Formula	Symmetry	Case	observed	Method	Result
Cs2HfBr5I	I4mm	-	-	r²SCAN	length of lattice vector a 7.893 Å; unit cell dimension c 11.12 Å; theoretical density 4.652 g/cm^3; average nearest-neighbour interatomic distance 2.937 Å; shortest Hf nearest-neighbour distance 2.610 Å; longest Hf–X distance (X = first-shell neighbor) 2.875 Å
In3Al2As5	R3m	+4.5% uniaxial strain along [0001]	-	r²SCAN	length of lattice vector a 4.158 Å; unit cell dimension c 53.83 Å; theoretical density 4.779 g/cm^3; average nearest-neighbour interatomic distance 2.571 Å; shortest Al nearest-neighbour distance 2.508 Å; longest Al–X distance (X = first-shell neighbor) 2.538 Å
K$_2$BeGeCl$_6$	R3	-	-	HSE	length of lattice vector a 7.095 Å; theoretical density 1.877 g/cm^3; average nearest-neighbour interatomic distance 2.345 Å
TaF4	I4/mmm	-	-	r2SCAN+D3(BJ)	length of lattice vector a 4.065 Å; theoretical density 6.551 g/cm^3; average nearest-neighbour interatomic distance 1.942 Å; average nearest-neighbor distance around Ta (CN = 6) 1.982 Å
SrAg$_2$Se$_2$	P$\bar{3}$m1	-	-	HSE	length of lattice vector a 4.461 Å; unit cell dimension c 7.257 Å; theoretical density 6.125 g/cm^3; average nearest-neighbour interatomic distance 2.829 Å; min. NN distance for Ag 2.758 Å
NH$_4$At	Imm2	-	-	r²SCAN	length of lattice vector a 5.391 Å; lattice constant b 7.428 Å; theoretical density 3.659 g/cm^3; average nearest-neighbour interatomic distance 1.298 Å
TaVPt$_6$	Cmmm	-	-	r²SCAN	length of lattice vector a 5.522 Å; lattice constant b 7.974 Å; unit cell dimension c 5.524 Å; theoretical density 19.15 g/cm^3; average nearest-neighbour interatomic distance 2.749 Å; shortest Pt nearest-neighbour distance 2.737 Å
ordered In$_{0.25}$Ga$_{0.75}$P$_{0.75}$As$_{0.25}$	R3m	under biaxial strain of -0.5% in the (0001) plane	-	HSE	length of lattice vector a 3.950 Å; unit cell dimension c 39.30 Å; theoretical density 4.615 g/cm^3; average nearest-neighbour interatomic distance 2.408 Å; shortest Ga nearest-neighbour distance 2.370 Å; longest Ga–X distance (X = first-shell neighbor) 2.441 Å
MoNi$_3$Zn$_2$	P4/mmm	-	-	r²SCAN	length of lattice vector a 2.652 Å; unit cell dimension c 10.24 Å; theoretical density 9.292 g/cm^3; average nearest-neighbour interatomic distance 2.514 Å
Sn$_3$PtS$_6$Se$_2$	P3m1	-1.2% [11$\bar{2}$0] uniaxial strain	-	r2SCAN+D3(BJ)	length of lattice vector a 3.666 Å; unit cell dimension c 23.61 Å; theoretical density 5.488 g/cm^3; average nearest-neighbour interatomic distance 2.540 Å; shortest Sn nearest-neighbour distance 2.558 Å; longest Sn–X distance (X = first-shell neighbor) 2.667 Å
MgCN2	R-3m	+1.5% biaxial strain in the (0001) plane	unstrained MgCN2 (R-3m): a = 3.273, c = 14.128 Å (powder X-ray diffraction)	HSE	length of lattice vector a 3.319 Å; unit cell dimension c 14.04 Å; theoretical density 2.393 g/cm^3; average nearest-neighbour interatomic distance 1.472 Å; shortest N nearest-neighbour distance 1.223 Å; longest N–X distance (X = first-shell neighbor) 1.223 Å
TaNi$_5$	Cmmm	under biaxial strain of -1.5% in the (001) plane	-	r²SCAN	length of lattice vector a 3.542 Å; lattice constant b 10.44 Å; unit cell dimension c 3.678 Å; theoretical density 11.58 g/cm^3; average nearest-neighbour interatomic distance 2.464 Å; shortest Ta nearest-neighbour distance 2.492 Å